* HfNiGe (Pnma), (100) surface, 6.4 Å film: r2SCAN+rVV10 work function 4.62 eV
* SnGe8C (#8): r²SCAN density of states within about 0.4 eV of the Fermi level 0.102 states/eV per atom
* rock-salt BaO (Fm-3m), Ce substituting for Ba, 25% Ce: DD-r2SCANH (remark: doubtful: the moment doesn't fit the electron count, so bands are partly filled on this k-mesh) calculated widest gap near the Fermi level 1.670 eV, calculated gap between filled and empty levels 0.000 eV, net spin moment of the cell 1.333 μB, largest spin moment on one atom 1.071 μB; vs measured: undoped BaO (rocksalt, Fm-3m): band gap 4.0 eV
* epsilon-indium(II) selenide: DD-PBE0 calculated widest gap near the Fermi level 1.161 eV, calculated gap between filled and empty levels 1.161 eV; vs measured: band gap 1.31 eV (4 K, near-band-edge photoluminescence peak)
* AlRh9V2 (#123), neutral antisite rhodium on the vanadium sublattice, relative to the pure elements, supercell of 48 atoms: HSE (remark: doubtful: it includes the strain energy of another functional's geometry) formation energy 2.37 eV
* C3NH5Br (#2), free-standing 2D crystal, thickness 1 layer: PET-OMat-S+D3(BJ) (machine-learned potential) cleavage energy 0.22 J/m2
* SnLaSe(100) surface (#139), d_slab = 4.2 Å: DFT-LDA (remark: doubtful: it includes the strain energy of another functional's geometry) surface energy 0.84 J/m2
* Fe3W2P (#194): HSE net magnetic moment 1.43 μB/atom
* Ca2AgCu4As3 (P-4m2), neutral Ca vacancy, 30-atom cell, from the pure elements: AM05 (remark: doubtful: it includes the strain energy of another functional's geometry) formation energy 3.73 eV
* MnCsAs (#129), lithium incorporated on the manganese sublattice, 1 in every 8 substituted: DFT-LDA (remark: doubtful: it includes the strain energy of another functional's geometry) substitution energy -0.60 eV
* In4Zn4PO9 (#160), intermediate defect pair: r²SCAN net spin moment of the cell 2 μB, largest spin moment on one atom 0.375 μB
* Zn4SSe2Te (#82), neutral selenium monovacancy (site 1 of 2), relative to the pure elements, supercell of 32 atoms: SCAN (remark: doubtful: it includes the strain energy of another functional's geometry) formation energy 4.13 eV
* andalusite (Al2SiO5), cadmium incorporated on the aluminum sublattice (5-fold site), 1 in every 8 substituted: mBEEF (remark: doubtful: it includes the strain energy of another functional's geometry) substitution energy 8.36 eV
* ScO (scandium(II) oxide) (#194), fluorine incorporated on the oxygen sublattice, 1 in every 18 substituted: SevenNet-0 (machine-learned potential) substitution energy 1.17 eV
* AlGaCu2Te4 (#121), neutral aluminum monovacancy, relative to the pure elements, supercell of 32 atoms: r2SCAN+D4 (remark: doubtful) formation energy 2.10 eV
* AuPdZr2 (#123), mercury incorporated on the gold sublattice, 1 in every 8 substituted: DFT-LDA density of states within about 0.4 eV of the Fermi level 1.010 states/eV per atom
* CdPb2Se3 (#164): PET-OMat-S (machine-learned potential) (remark: without LO-TO splitting) highest zone-center phonon frequency 148 cm-1
* Sn3Ge5Si6 (#1), lead incorporated on the tin sublattice (next to 1 Ge, 1 Si and 2 Sn), 1 in every 6 substituted: TASK calculated gap between filled and empty levels 0.113 eV
* W (Pm-3n): MS2 density of states within about 0.4 eV of the Fermi level 0.394 states/eV per atom
* SrB6 (strontium boride) (#221), (110) surface, d_slab = 11.8 Å: PBEsol+D3(BJ) calculated band gap 0.00 eV; vs measured: bulk SrB6 (cubic hexaboride (CaB6 type), Pm-3m): band gap 1.0 eV (20 K, ARPES)
* Sn2Ni3Sb(100) surface (#63), d_slab = 5.9 Å: HISS (remark: doubtful: it includes the strain energy of another functional's geometry) surface energy 1.32 J/m2
* Ga2BP3 (#156): HSE calculated widest gap near the Fermi level 1.646 eV, calculated gap between filled and empty levels 1.646 eV
* V4CaO10 (#6), hafnium incorporated on the vanadium sublattice (site 2 of 4), 1 in every 8 substituted: r²SCAN density of states within about 0.4 eV of the Fermi level 0.172 states/eV per atom, spin polarisation near the Fermi level -0.95 %, net spin moment of the cell 0.676 μB, largest spin moment on one atom 0.682 μB
* Fe4YAs2(100) surface (#136), d_slab = 10.7 Å: PBEsol+DMFT largest lasting moment of a d shell in the paramagnet 2.005 μB, largest instantaneous moment of a d shell 2.446 μB